{"formula": "C4H7LiO2", "sg": "No. 14", "xc": "r2SCAN+rVV10", "bulk modulus B [GPa]": 13}
{"formula": "NiSO4·H2O", "sg": "C2/c", "experiment": "bulk modulus = 60 GPa (monoclinic kieserite type (alpha), high-pressure crystallography)", "xc": "r2SCAN+U", "bulk modulus B [GPa]": 68}
{"formula": "BiCaSbZn2", "sg": "No. 156", "xc": "r2SCAN+rVV10", "bulk modulus B [GPa]": 48}
{"formula": "Cs(H3PO4)(H2PO4)", "sg": "P21/c", "xc": "r2SCAN meta-GGA", "bulk modulus B [GPa]": 18}